First-principles data

MgZnHf2O6 [R3] by PBEsol => elastic tensor component C33 225.5 GPa, elastic tensor component C44 49.44 GPa, ν (Hill average) 0.331, polycrystalline P-wave velocity 5.557 km s⁻¹, polycrystalline transverse sound velocity 2.795 km s⁻¹, θD from elastic constants 414.2 K
GeSSe, sheet by PBE => enthalpy of formation -0.17 eV/atom
MoO₁₂Te₃ [#123] by PET-MAD-S 1.6 (machine-learned potential) => lowest q = 0 optical phonon frequency ν_opt (minus sign if imaginary) -203.7 cm-1
KO₆ScSn₂ [#123] by r2SCAN => enthalpy of formation -2.05 eV/atom
SeZn [#186] by Stillinger-Weber (force field) => volume per atom 22.8 Å³/atom; vs experiment: SeZn (F-43m): volume 22.55 Å³/atom (diffraction)
corundum-type O₃Rh₂, (0001) plane strained biaxially by +3%, remaining dimensions unchanged by PBE (remark: without LO-TO splitting) => maximum zone-center phonon frequency (no LO-TO splitting) 529 cm-1
Co₂Ge₂Pd₄Si [#6] by PBE => theoretical density 9.258 g/cm3, ⟨dNN⟩ 2.396 Å, unit-cell parameter a 6.390 Å, unit-cell edge length b 3.555 Å, c-axis length 6.400 Å, angle between the a and c axes of the conventional cell 117.8 deg
AsNaZn [#129], under biaxial strain of +0.75% in the (001) plane by HSE06@PBE => theoretical energy gap 1.26 eV
GaAl2BAs4 [Cm], at 1 GPa by PBE => maximum first-shell Ga–neighbour separation r_max 2.522 Å, (V − V0)/V0 -1.719 %
L10 AuCu [#123], under biaxial strain of +2% in the (001) plane by EAM (force field) (remark: without LO-TO splitting) => maximum zone-center phonon frequency (no LO-TO splitting) 198 cm-1
CoMnNiPd [#25], under biaxial strain of +2.25% in the (100) plane by r2SCAN => net magnetic moment μ 1.68 μB/atom
ZnMn2Te4 [Fd-3m], +0.8% biaxial strain in the (110) plane by SevenNet-l3i5 (machine-learned potential) => volume per atom 27.6 Å³/atom
Hf₂NSe [#25] by vdW-DF2 => volume per atom 17.4 Å³/atom
AsPZn₃ [#67] by MACE-MPA-0 (machine-learned potential) => enthalpy of formation 0.01 eV/atom
Mg₄N₄Re [#215] by PBEsol => unit-cell parameter a 4.818 Å, theoretical density 5.040 g/cm3, ⟨dNN⟩ 2.065 Å, minimum distance from Mg to its nearest neighbors 2.109 Å, maximum first-shell Mg–neighbour separation r_max 2.409 Å
CoO₂Zn [#8] by BLYP => net magnetic moment μ 0.75 μB/atom
HfO₄Sn [#14] by MACE-MPA-0+D3(BJ) (machine-learned potential) => volume per atom 12.5 Å³/atom
AgSe₆Ti₃ [#164] by SevenNet-l3i5 (machine-learned potential) (remark: doubtful: it includes the strain energy of another functional's geometry) => enthalpy of formation -0.96 eV/atom
body-centered cubic Nb by PBE => bulk modulus 167 GPa; vs experiment: bulk modulus 171 GPa (bcc)
LaLu₂O₆Y [#123], at 1.5 gigapascals by r2SCAN => unit-cell parameter a 4.190 Å, c-axis length 8.378 Å, theoretical density 7.605 g/cm3, ⟨dNN⟩ 2.261 Å, ⟨dNN⟩ (Lu site, 6-fold coordination) 2.095 Å
ordered Mg₀.₅Cd₀.₅S [#166], uniaxial [112̄0] strain of -2.4%, laterally clamped by PBE (remark: without LO-TO splitting) => maximum zone-center phonon frequency (no LO-TO splitting) 282 cm-1
CoLuMnO₄ [#160] by AM05 => max. atomic spin moment ms 3.134 μB
O₆Pb₂TiZr [#107], uniaxial [001] strain of +1.6% by PBEsol => unit-cell parameter a 5.647 Å, c-axis length 8.429 Å, theoretical density 8.026 g/cm3, ⟨dNN⟩ 2.044 Å, minimum distance from Pb to its nearest neighbors 2.535 Å, maximum first-shell Pb–neighbour separation r_max 2.870 Å
I₄PTl [#65] by revPBE+D3(BJ) => volume per atom 39.4 Å³/atom